First-principles data

With the study of a defect (r²SCAN, against HSE06's band edges), we obtain for Zn on Bi's site in Bi2Mo3O12 (P21/c) an E$_{form}$ (mid-gap Fermi level, growth conditions favoring the defect) of 1.40 eV.
With r2SCAN meta-GGA, we obtain for Ca$_2$V$_2$O$_7$ (P2$_1$/c, monoclinic) a net spin moment of 0.00 μB per atom.
With r2SCAN meta-GGA, we obtain for the (103) surface of Ga3O3N (Imm2) (remark: may be polar) a surface energy γ of 1.63 J m⁻².
With r2SCAN meta-GGA, we obtain for TbPt7Ge2 (I4/mmm) an enthalpy of formation of -0.62 eV atom⁻¹.
Calculations on the (103) surface of V3Mn2Ru (P4/mmm) with r2SCAN meta-GGA (remark: on (103), next to Mn and V) yield an E$_{ads}$(dissociated H$_2$O, adjacent fragments, r2SCAN) of -2.48 eV.
Calculations on ThRu$_2$Si$_2$ (I4/mmm, tetragonal) with r2SCAN meta-GGA yield a bulk modulus B$_0$ of 175 GPa.
With HSE06 hybrid DFT, we obtain for LiV$_3$O$_8$ (P2$_1$/m, monoclinic) an average volume per atom of 11.4 Å³/atom. Measurements on it find a volume of 11.48 Å³/atom (diffraction).
Calculations on realgar (As4S4) (P21/c) with G0W0 with spin-orbit coupling yield a calculated VBM–CBM gap of 2.69 eV. As measured, it has a band gap of 2.5 eV (realgar).
Calculations on Y$_3$BiCu$_4$W$_8$O$_{32}$ (C2, monoclinic) with HSE06 hybrid DFT yield a bandgap calculated with spin–orbit coupling (SOC) of 2.14 eV, a theoretical density of 7.45 g/cm^3 and an energy above the lowest-energy combination of other phases of 44 meV/atom.
Calculations on a (20-1) slab of MnFeB (C2/m, monoclinic) with r2SCAN meta-GGA yield a surface energy γ of 2.44 J m⁻².
Calculations on MoIr$_2$ (Cmcm, orthorhombic) with r2SCAN meta-GGA yield a bulk modulus B$_0$ of 350 GPa.
Calculations on CrTi$_5$Nb$_{18}$O$_{36}$ (P3, trigonal) with r²SCAN+U yield an average volume per atom of 13.1 Å³/atom.
With r²SCAN+rVV10, we obtain for a (111) slab of stannite Cu$_2$ZnGeSe$_4$ (remark: may be polar) a surface energy γ of 0.63 J m⁻².
Calculations on Hg(SH)Cl (P6$_3$mc, hexagonal) with r²SCAN+rVV10 yield a net spin moment of 0.00 μB per atom.
With DFT (PBEsol), we obtain for Pd9Si2 (Pnma) a bulk modulus B$_0$ of 196 GPa.
With HSE06 hybrid DFT, we obtain for Cu$_9$SbAs$_2$S$_{12}$ (I-42m, tetragonal) an average volume per atom of 18.9 Å³/atom.